First-principles data

When trigonal Cd5MgSe4Te2 in P31m is calculated with PET-OMat-S+D3(BJ) (machine-learned potential), the volume per atom is 30 A^3/atom.
We ran HISS on cubic magnesium mercury oxide (MgHg3O4) in P-43m and found that its volume per atom is 16 A^3/atom.
We ran GGA-PBEsol on monoclinic ZrCaGe2O7 in C2 and found that its volume per atom is 13 A^3/atom.
We ran r2SCAN+SOC on tetragonal intermetallic Ti2Ru3Al in P4/mmm ((001) biaxial strain, ε = +2.4%) and found that its volume per atom is 15 A^3/atom.
We ran GGA-PBEsol on NbAs in I41md and found that its volume per atom is 17 A^3/atom. Experiment gives it a volume of 17.39 Å³/atom (diffraction).
When zinc oxide (ZnO) ((10-10) biaxial strain, ε = -2.25%) is calculated with AM05, the volume per atom is 12 A^3/atom. Measurements on unstrained ZnO (P63mc) find a volume of 11.90 Å³/atom (293 K, diffraction).
We ran SevenNet-l3i5 (machine-learned potential) on Ta2NbB4 in Immm and found that its volume per atom is 10 A^3/atom.
We ran HSE on PdNi2AgSn2 in Cmmm and found that its volume per atom is 18 A^3/atom.
When SrAgP in P-6m2 is calculated with PET-OMAD-S (machine-learned potential), the volume per atom is 23 A^3/atom. In the lab, SrAgP (P63/mmc) shows a volume of 23.09 Å³/atom (diffraction).
We ran SevenNet-l3i5 (machine-learned potential) on tetragonal ZnNaAsO4 in I-4 (under uniaxial strain of -2% in the [100] direction) and found that its volume per atom is 15 A^3/atom.
We ran r2SCAN+SOC on monoclinic intermetallic ZrPd4Pt4 in Cm and found that its volume per atom is 16 A^3/atom.
We ran rSCAN on cubic intermetallic ScAgIn2 in Fm-3m and found that its volume per atom is 21 A^3/atom.
When trigonal In3BP3Sb in P3m1 is calculated with HSE, the volume per atom is 24 A^3/atom.
We ran GGA-PBEsol on tetragonal Cs2GeCl5I in I4mm ((110) biaxial strain, ε = +1.5%) and found that its volume per atom is 32 A^3/atom.
When rhombohedral yttrium tungsten oxide (Y6WO12) in R-3 is calculated with r²SCAN, the volume per atom is 14 A^3/atom. Experimentally, it has a volume of 13.45 Å³/atom (diffraction).
When orthorhombic Sc4PSb3 in Cmmm is calculated with r²SCAN, the volume per atom is 24 A^3/atom.